compound; symmetry; functional; volume per atom [Å^3/atom]; expt.
Mo₃MnAl₂C₂; P3m1, No. 156; r²SCAN; 12.8; -
RbScO2; I-42d; GGA-PBEsol; 18.7; RbScO2 (P63/mmc): volume = 14.63 Å³/atom (diffraction)
Li₃Ta₂NbCo₃Al₃; Imm2, No. 44; PET-OMat-S+D3(BJ) (machine-learned potential); 12.7; -
NiAu₄Sn₁₀; R3̄m, No. 166; GGA-PBEsol; 23.8; -